PBEsol gives Al3BP2As2 (space group Pmm2) a lattice parameter a of 3.729 Å, a unit-cell edge length b of 3.757 Å, a length of lattice vector c of 10.97 Å, a calculated density of 3.278 g/cc and a mean distance to the closest neighbouring atom of 2.282 Å.
PBE gives reidite (ZrSiO$_4$) (-1% biaxial strain in the (001) plane) a lattice parameter a of 4.724 Å, a length of lattice vector c of 10.72 Å, a calculated density of 5.088 g/cc, a mean distance to the closest neighbouring atom of 1.739 Å, a shortest O nearest-neighbour distance of 1.660 Å and a largest O–ligand distance in the first coordination shell of 1.660 Å. Experiment gives unstrained ZrSiO4 (scheelite type, I41/a) a = 4.73, c = 10.48 Å and a density of 5.19 g/cm³.
PBEsol predicts that Sn$_3$CuAu$_2$ (space group P-3m1, #164) (-2% uniaxial strain along [1-100]) has a lattice parameter a of 4.216 Å, a length of lattice vector c of 16.07 Å, a calculated density of 10.75 g/cc, a mean distance to the closest neighbouring atom of 2.695 Å, a shortest Sn nearest-neighbour distance of 2.716 Å and a largest Sn–ligand distance in the first coordination shell of 2.838 Å.
PBEsol predicts that HfGe$_2$Si$_3$N$_8$ (space group Cm, #8) (+0.8% uniaxial strain along [001]) has a lattice parameter a of 9.959 Å, a unit-cell edge length b of 5.774 Å, a length of lattice vector c of 5.834 Å, a calculated density of 6.305 g/cc, a mean distance to the closest neighbouring atom of 1.871 Å and a shortest Hf nearest-neighbour distance of 2.068 Å.
PBEsol predicts that AlGa$_2$BN$_4$ (space group Pm, #6) (-3% biaxial strain in the (001) plane) has a lattice parameter a of 4.143 Å, a unit-cell edge length b of 2.901 Å, a length of lattice vector c of 6.123 Å, a calculated density of 5.263 g/cc, a mean distance to the closest neighbouring atom of 1.731 Å and a shortest N nearest-neighbour distance of 1.569 Å.
r2SCAN predicts that Cu$_5$Pt (space group Cmmm, #65) (+2% uniaxial strain along [001]) has a lattice parameter a of 3.676 Å, a unit-cell edge length b of 10.67 Å, a length of lattice vector c of 3.748 Å, a calculated density of 11.59 g/cc, a mean distance to the closest neighbouring atom of 2.530 Å and a shortest Pt nearest-neighbour distance of 2.591 Å.
PBEsol gives HfNbTi2O8 (space group Cm) (+0.8% biaxial strain in the (100) plane) a lattice parameter a of 12.34 Å, a unit-cell edge length b of 3.933 Å, a length of lattice vector c of 6.728 Å, a calculated density of 5.281 g/cc, a mean distance to the closest neighbouring atom of 1.911 Å and a shortest Hf nearest-neighbour distance of 1.986 Å.
PBEsol gives ordered In$_{0.5}$Ga$_{0.5}$P$_{0.5}$As$_{0.5}$ (space group P3m1, #156) a lattice parameter a of 4.067 Å, a length of lattice vector c of 6.702 Å, a calculated density of 5.024 g/cc and a mean distance to the closest neighbouring atom of 2.430 Å.
PBEsol predicts that Zr$_2$LaNaO$_6$ (space group P4/mmm, #123) has a lattice parameter a of 4.068 Å, a length of lattice vector c of 8.310 Å, a calculated density of 5.318 g/cc and a mean distance to the closest neighbouring atom of 2.208 Å.
PBEsol gives Ni$_2$YSi$_2$ (space group I4/mmm, #139) (at 2 GPa) a lattice parameter a of 3.907 Å, a length of lattice vector c of 9.413 Å, a calculated density of 6.066 g/cc, a mean distance to the closest neighbouring atom of 2.419 Å, a shortest Si nearest-neighbour distance of 2.271 Å and a largest Si–ligand distance in the first coordination shell of 2.392 Å. Experiment gives Ni2YSi2 (I4/mmm) at ambient pressure a = 3.955, c = 9.568 Å (powder, X-ray diffraction).
PBEsol predicts that MnTe (space group P6$_3$/mmc, #194) (at 0.5 GPa) has a lattice parameter a of 3.973 Å, a length of lattice vector c of 6.212 Å, a calculated density of 7.140 g/cc, a mean distance to the closest neighbouring atom of 2.770 Å, a shortest Mn nearest-neighbour distance of 2.770 Å and a largest Mn–ligand distance in the first coordination shell of 3.106 Å. In experiments on MnTe (NiAs type, P63/mmc) at ambient pressure, a = 4.12, c = 6.69 Å. In experiments on MnTe (hexagonal, P63/mmc) at ambient pressure, the density is 6 g/cm³ (298 K).
PBE+U predicts that RbScCo2F10 (space group Pmma) has a lattice parameter a of 7.772 Å, a unit-cell edge length b of 7.325 Å and a length of lattice vector c of 6.648 Å.
PBE+D3(BJ) predicts that ordered In$_{0.75}$Ga$_{0.25}$Te$_{0.5}$Se$_{0.5}$ (space group P3m1, #156) (+1.6% uniaxial strain along [11-20]) has a lattice parameter a of 4.122 Å, a length of lattice vector c of 16.85 Å, a calculated density of 5.484 g/cc, a mean distance to the closest neighbouring atom of 2.709 Å, a shortest Se nearest-neighbour distance of 2.580 Å and a largest Se–ligand distance in the first coordination shell of 2.689 Å.
PBE gives Pd6Ge2Si (space group P-62m) a lattice parameter a of 6.697 Å, a length of lattice vector c of 3.489 Å, a calculated density of 9.949 g/cc, a mean distance to the closest neighbouring atom of 2.524 Å, a shortest Si nearest-neighbour distance of 2.454 Å and a largest Si–ligand distance in the first coordination shell of 2.616 Å.
PBEsol predicts that ordered ReW$_{0.5}$Mo$_{0.5}$O$_6$ (space group P4mm, #99) (+0.8% biaxial strain in the (001) plane) has a lattice parameter a of 5.358 Å, a length of lattice vector c of 7.545 Å, a calculated density of 6.471 g/cc, a mean distance to the closest neighbouring atom of 1.853 Å, a shortest W nearest-neighbour distance of 1.849 Å and a largest W–ligand distance in the first coordination shell of 1.951 Å.
PBE gives ordered Na$_{0.5}$Li$_{0.5}$NiO$_2$ (space group C2/m, #12) (-2% biaxial strain in the (001) plane) a lattice parameter a of 9.863 Å, a unit-cell edge length b of 2.778 Å, a length of lattice vector c of 5.484 Å, a calculated density of 4.709 g/cc, a mean distance to the closest neighbouring atom of 1.960 Å and a shortest Li nearest-neighbour distance of 2.131 Å.